With r²SCAN, we obtain for hexagonal Mg₃Ti₅N₄ (space group P6₃/mmc, No. 194) a bulk modulus B_0 of 125 GPa.
Calculations on cubic TiCrCuAl (space group F4̄3m, No. 216) with GGA-PBEsol yield a shear elastic modulus of 43 GPa and a modulus of elasticity of 118 GPa.
With r2SCAN+rVV10, we obtain for tetragonal GeB₂Se₅ (space group P4̄m2, No. 115) a heat of formation of -0.05 eV atom⁻¹.
With r2SCAN+rVV10, we obtain for rhombohedral RbScO₂ (space group R3̄m, No. 166) a volume per atom of 14.5 Å³/atom. As measured, RbScO2 (P63/mmc) has a volume of 14.63 Å³/atom (diffraction).
With r²SCAN, we obtain for rhombohedral Al₆Ge (space group R3̄, No. 148) a calculated band-gap energy of 0.00 eV.
With r2SCAN+rVV10, we obtain for rhombohedral KPbP (space group R3m, No. 160) (spin-restricted) a volume per atom of 30.7 Å³/atom.
Calculations on tetragonal Ba₃Sc₂GeV₂AsO₅ (space group I4mm, No. 107) with r²SCAN yield a maximum on-site magnetic moment of 1.57 Bohr magnetons, a magnetic polarization J of 0.00 T and an absolute DOS spin polarization at E_F of 0.00 %.
Calculations on the monoclinic SrCaScRuO₆(100) surface (space group P2₁, No. 4) with r²SCAN yield an E_surf of 1.39 J/m2.